DFT results

In4AsP3 (Amm2) by hybrid DFT (HSE06) -> theoretical minimum vertical gap between the valence and conduction bands 1.05 eV, D_calc 4.94 g/cm³, energy above the convex hull of competing phases 6 meV/atom
intermetallic TaCuAl (Amm2) by DFT (r2SCAN) -> volume per atom 14.3 Å^3/atom
sodium phosphide NaP (P2₁2₁2₁) by r²SCAN+rVV10 -> volume per atom 20.7 Å^3/atom; vs experiment: volume 21.60 Å³/atom (diffraction)
HfSi₂O₆ (C2/c) by DFT (r2SCAN) -> incompressibility 90 GPa
thallium lead selenide TlPb₃Se₄ (Cmmm) by r²SCAN+rVV10 -> net spin moment 0.00 Bohr magnetons per atom
chalcopyrite CaGeN₂ by r²SCAN+rVV10 -> D_calc 4.50 g/cm³, energy above the convex hull of competing phases -142 meV/atom, crystal binding energy relative to isolated atoms 4.83 eV atom⁻¹
CuNbO3 (C2/m), (010) surface by DFT (r2SCAN) -> surface formation energy 0.81 J m-2
intermetallic Mn₃Co₃Ga₂ (P4̄m2) by DFT (r2SCAN) -> shear modulus G 89 GPa, Young's modulus (Y) 222 GPa
ordered In₀.₅Al₀.₅Sb(001) surface (P4̄m2) by DFT (r2SCAN) -> surface formation energy 0.67 J m-2
CuZn2AlS4 (I-4) by r²SCAN, at 300 K with vibrations -> phonon-corrected volume V at room temperature from the r2SCAN meta-GGA 19.13 Å^3/atom
alpha-Ta₃P(001) surface by DFT (r2SCAN) -> surface formation energy 2.69 J m-2
Sc₅SbSe₅ (C2/m) by DFT (r2SCAN) -> formation energy per atom -1.76 eV atom⁻¹
Ag₃SbS₄ (Pmn2₁) by TASK -> theoretical energy gap 1.03 eV
InGa3N4 (P-43m) by hybrid DFT (HSE06) -> net spin moment 0.00 Bohr magnetons per atom
Sc2Co3Si (P63/mmc) by DFT (r2SCAN) -> volume per atom 13.8 Å^3/atom; vs experiment: volume 13.96 Å³/atom (diffraction)
spinel CdAl₂O₄ by DFT (r2SCAN) -> volume per atom 10.5 Å^3/atom